Simulation summary

Within HSE06 hybrid DFT, AgInSnSe4 (Imma) is found to have a calculated minimum vertical gap between the valence and conduction bands of 0.84 eV.

Within HSE06 hybrid DFT, FeBeSi (P3_212) is found to have a calculated minimum vertical gap between the valence and conduction bands of 1.67 eV.

Within r2SCAN0, zabuyelite (Li2CO3) is found to have a calculated minimum vertical gap between the valence and conduction bands of 8.67 eV, a volumetric mass density of 2.16 g/cm3 and an energy above the convex hull of competing phases of -249 meV per atom. In experiments on it, the optical gap is 7.5 eV (roughly, between 7.1 and 7.6 eV by the onset's assumed shape, at 295 K, by reflection electron energy loss spectroscopy) and the density is 2.11 g/cm³ (273 K).

LiGeI3 (R3m) was studied in r2SCAN+D4, where its calculated minimum vertical gap between the valence and conduction bands equals 2.01 eV.

Within HSE06 hybrid DFT, TlGaCr2O8 (C2/m) is found to have a calculated minimum vertical gap between the valence and conduction bands of 3.51 eV.

NaGaTe2 (I4/mcm) was studied in HSE06 hybrid DFT, where its calculated minimum vertical gap between the valence and conduction bands equals 1.10 eV.

Eu(OCN)2 (Fdd2) was studied in r2SCAN meta-GGA, where its calculated minimum vertical gap between the valence and conduction bands equals 1.09 eV.

Within r2SCAN meta-GGA, RbNa2BO3 (Pmmn) is found to have a calculated minimum vertical gap between the valence and conduction bands of 4.09 eV.

Mg6PtO8 (Cmmm) was studied in HSE06 hybrid DFT, where its calculated minimum vertical gap between the valence and conduction bands equals 4.25 eV.

HgAl2CrF8 (Cmmm) was studied in HSE06 hybrid DFT, where its calculated minimum vertical gap between the valence and conduction bands equals 3.39 eV and its volumetric mass density equals 4.15 g/cm3.

Within HSE06 hybrid DFT, CsK2As7 (R3) is found to have a calculated minimum vertical gap between the valence and conduction bands of 2.27 eV.

KNa2Sb (Fm-3m) was studied in HSE06 hybrid DFT, where its calculated minimum vertical gap between the valence and conduction bands equals 1.41 eV. Experiment gives KNa2Sb (Fm-3m) a band gap of 1.0 eV (cubic, p-type photocathode).

Within HSE06 hybrid DFT, Sr4NI5 (C2/m) is found to have a calculated minimum vertical gap between the valence and conduction bands of 3.17 eV.

ordered Cs0.5Na0.5HSe (I4/m) was studied in HSE06 hybrid DFT, where its calculated minimum vertical gap between the valence and conduction bands equals 3.96 eV.

Be2NH (Pna2_1) was studied in HSE06 hybrid DFT, where its calculated minimum vertical gap between the valence and conduction bands equals 5.20 eV.

Within HSE06 hybrid DFT, Ba5SnBr6 (C2/m) is found to have a calculated minimum vertical gap between the valence and conduction bands of 0.73 eV.

MgV2O6 (I4/mmm) was studied in GGA-PBE, where its calculated minimum vertical gap between the valence and conduction bands equals 2.96 eV.

Within HSE06 hybrid DFT, U2O2Se (P-3m1) is found to have a calculated minimum vertical gap between the valence and conduction bands of 0.25 eV and a volumetric mass density of 10.32 g/cm3.

Lu2O2Se (P-3m1) was studied in HSE06 hybrid DFT, where its calculated minimum vertical gap between the valence and conduction bands equals 3.15 eV.

Ba2CePtO6 (Fm-3m) was studied in HSE06 hybrid DFT, where its calculated minimum vertical gap between the valence and conduction bands equals 3.23 eV.

Within HSE06 hybrid DFT, LiBiSCl2 (Cmcm) is found to have a calculated minimum vertical gap between the valence and conduction bands of 3.19 eV.

MgNiO2 (C2/m) was studied in r2SCAN meta-GGA, where its calculated minimum vertical gap between the valence and conduction bands equals 2.68 eV.

Sb2O3 (Iba2) was studied in HSE06 hybrid DFT, where its calculated minimum vertical gap between the valence and conduction bands equals 3.22 eV. Measurements on Sb2O3 (orthorhombic, Pccn) find an optical gap of 3.3 eV.

K2AgAuO4 (Immm) was studied in HSE06 hybrid DFT, where its calculated minimum vertical gap between the valence and conduction bands equals 3.03 eV.

BaDy2PdO5 (P4/mbm) was studied in HSE06 hybrid DFT (remark: 4f levels left out), where its calculated minimum vertical gap between the valence and conduction bands equals 4.15 eV.

Within r2SCAN+rVV10, Ba2IrO5 (P4/mmm) is found to have a calculated minimum vertical gap between the valence and conduction bands of 0.74 eV.

Within HSE06 hybrid DFT, NaLiPb2F6 (Fm-3m) is found to have a calculated minimum vertical gap between the valence and conduction bands of 5.15 eV.

Within HSE06 hybrid DFT, La(CN2)Cl (P2_1/m) is found to have a calculated minimum vertical gap between the valence and conduction bands of 5.05 eV.

Within HSE06 hybrid DFT, K2V(BO3)2 (R-3m) is found to have a calculated minimum vertical gap between the valence and conduction bands of 2.96 eV.

Within HSE06 hybrid DFT, BaCu3O4 (Cmmm) is found to have a calculated minimum vertical gap between the valence and conduction bands of 3.29 eV.

Be3CrN4 (Pmn2_1) was studied in HSE06 hybrid DFT, where its calculated minimum vertical gap between the valence and conduction bands equals 3.15 eV.

Within HSE06 hybrid DFT, BaAgSb (P-6m2) is found to have a calculated minimum vertical gap between the valence and conduction bands of 0.91 eV.